{"formula": "Zn3Ta2O8", "sg": "C2/c", "case": "(110) surface", "xc": "the study of adsorption in HSE06+D4 (starting from r2SCAN's structures)", "ΔE_ads(OH) at the HSE06-D4 level [eV]": 2.17}
{"formula": "Ti3InN", "sg": "Pm-3m", "xc": "r2SCAN+rVV10", "K_0 [GPa]": 156}
{"formula": "MgZr₂O₅", "sg": "Cmcm, #63", "case": "ion: Cu, by: interstitial, directions: 1", "xc": "a search for hops corrected in HSE06 (with a learned potential, which alone relaxed some or all structures)", "lowest barrier to long-range interstitial Cu migration with the HSE06 hybrid functional [eV]": 1.124}
{"formula": "CaBi₂", "sg": "Cmcm, #63", "xc": "r2SCAN+rVV10", "modulus of rigidity [GPa]": 20, "elastic modulus [GPa]": 51}
{"formula": "perovskite CaRhO₃", "xc": "r2SCAN", "degree of elongation of the equilibrium particle shape": 1.01, "flatness of the crystal's equilibrium form": 1.01, "Wulff-averaged surface energy [J/m²]": 1.449, "formation energy at a particle size of 5 nm [eV per atom]": -1.766, "ECS sphericity": 0.96}
{"formula": "MgCdTe₂", "sg": "P4̄m2, #115", "xc": "G0W0 from r2SCAN (with r2SCAN's spin-orbit coupling added)", "minimum vertical band gap from one-shot GW with spin-orbit coupling [eV]": 2.59, "computed offset of the smallest direct gap above the band gap in G0W0 with SOC [eV]": 0.00}
{"formula": "Ga₄GeSb₂Se", "sg": "I4̄2m, #121", "xc": "r2SCAN", "remark": "no self-trapped carrier was found", "hole self-trapping energy [eV]": 0.00}
{"formula": "Mg₂₄Zn₇NiTe₃₂", "sg": "R3m, #160", "xc": "r2SCAN+rVV10", "density [g cm⁻³]": 4.21, "energy above the lowest-energy combination of other phases [meV atom⁻¹]": 29, "E_coh per atom [eV per atom]": 3.06}
{"formula": "Sc₆GeS₅", "sg": "C2/m, #12", "xc": "r2SCAN", "formation energy [eV per atom]": -1.9}
{"formula": "ScPd₂Sn₂", "sg": "Pmmn, #59", "xc": "RPBE", "remark": "+0.25 eV and +0.10 eV on other faces", "RPBE ΔΔE_ads (O − OH) [eV]": -0.33}
{"formula": "Ba₂LaBiO₆", "sg": "C2/m, #12", "xc": "r2SCAN", "modulus of rigidity [GPa]": 43, "elastic modulus [GPa]": 115}
{"formula": "LiAgInF₅", "sg": "C2/c, #15", "xc": "HSE06", "computed min. direct gap [eV]": 4.03, "computed band-gap energy (incl. SOC) [eV]": 3.94}
{"formula": "NbNi2B2", "sg": "Pmmn", "case": "(112) surface", "xc": "r2SCAN", "work function [eV]": 4.2}
{"formula": "ScCuSn", "sg": "P6₃mc, #186", "case": "compare: structure", "xc": "BEEF-vdW against the same structure relaxed again", "BEEF-vdW energy difference, this structure minus the lower one in its trial report [meV atom⁻¹]": -5}
{"formula": "Tm2PbTe", "sg": "I41/amd", "case": "(105) surface", "xc": "r2SCAN+rVV10", "specific surface energy [J/m²]": 1.0}
{"formula": "indium pyrosilicate (In₂Si₂O₇)", "sg": "C2/m, #12", "xc": "r2SCAN+rVV10", "formation energy [eV per atom]": -2.6}
{"formula": "Ti₂NbPd", "sg": "P4/mmm, #123", "xc": "r2SCAN", "modulus of rigidity [GPa]": 53, "elastic modulus [GPa]": 143}
{"formula": "Sr3CaO4", "sg": "Pm-3m", "case": "interstitial Mn", "xc": "the study of a defect (r2SCAN, against HSE06's band edges)", "energy of formation of the defect with the Fermi energy at the gap centre, in the growth limit that favours it [eV]": 2.37, "interstitial formation energy at mid-gap (elemental reference) [eV]": 2.37}
{"formula": "Zn₃BeSe₄", "sg": "P4̄3m, #215", "case": "bismuth replacing selenium", "xc": "the study of a defect (r2SCAN, against HSE06's band edges)", "energy of formation of the defect with the Fermi energy at the gap centre, in the growth limit that favours it [eV]": 1.76}
{"formula": "indium(III) phosphide (InP)", "case": "(110) facet", "xc": "r2SCAN+rVV10", "depth of the valence band maximum below the vacuum level in semilocal DFT [eV]": 5.38, "E_vac − E_CBM (semilocal DFT) [eV]": 4.32, "lab value": "ionisation energy = 5.85 eV ((110) face, photoemission), electron affinity = 4.4 eV ((110) face, derived from the photoelectric threshold)"}
{"formula": "Mg4CdSe5", "sg": "Cmc21", "xc": "derived from HSE06, and from the study of doping limits (r2SCAN+rVV10, against HSE06's band edges)", "width of the Fermi-level window between the doping limits [eV]": 3.07}
{"formula": "Ba₇RhTi₂₀O₃₆", "sg": "P1, #1", "xc": "r2SCAN+U", "magnetic moment per atom [Bohr magnetons per atom]": 0.0}
{"formula": "Hf₂Mo₃Si₄", "sg": "Pnma, #62", "xc": "r2SCAN", "volume per atom [Å³ per atom]": 15}
{"formula": "Ba₃Tm₂O₆", "sg": "I4/mmm, #139", "xc": "r2SCAN", "density [g cm⁻³]": 7.04, "energy above the lowest-energy combination of other phases [meV atom⁻¹]": 27}
{"formula": "Cu₈Nb₈O₂₃", "sg": "Pm, #6", "case": "NM calculation", "xc": "r2SCAN", "volume per atom [Å³ per atom]": 14}
{"formula": "Sr₃Ni₄Zn₄", "sg": "I4̄3m, #217", "xc": "r2SCAN", "density [g cm⁻³]": 5.92, "energy above the lowest-energy combination of other phases [meV atom⁻¹]": 5, "E_coh per atom [eV per atom]": 2.92, "density of states at the Fermi level [per eV per atom]": 0.79}
{"formula": "(201) CuSbS surface", "sg": "Pnma, #62", "xc": "HSE06, as a correction to r2SCAN", "electron affinity χ calculated with HSE06 [eV]": 4.13, "ionisation energy (IE) of the most stable crystal face calculated with HSE06 [eV]": 4.84}
{"formula": "cubic trizinc dinitride", "case": "NM calculation", "xc": "r2SCAN", "density [g cm⁻³]": 6.47, "E_coh per atom [eV per atom]": 2.81, "lab value": "Zn3N2 (cubic D5_3 type, Ia-3): density = 6.22 g/cm³"}
{"formula": "barium magnesium diphosphate (BaMgP₂O₇)", "sg": "P2₁/c, #14", "xc": "HSE06", "computed min. direct gap [eV]": 7.29, "computed band-gap energy (incl. SOC) [eV]": 7.29}
{"formula": "Zn₂Sn₂Sb₃P", "sg": "C2, #5", "xc": "HSE06 with spin-orbit coupling where it matters, at 300 K", "HSE06 hole DOS mass [m₀]": 0.21}
{"formula": "(0001) MgTi₂O₄ surface", "sg": "R3m, #160", "xc": "r2SCAN", "specific surface energy [J/m²]": 1.5}
{"formula": "CsNaS", "sg": "P4/nmm, #129", "xc": "r2SCAN+rVV10", "K_0 [GPa]": 25}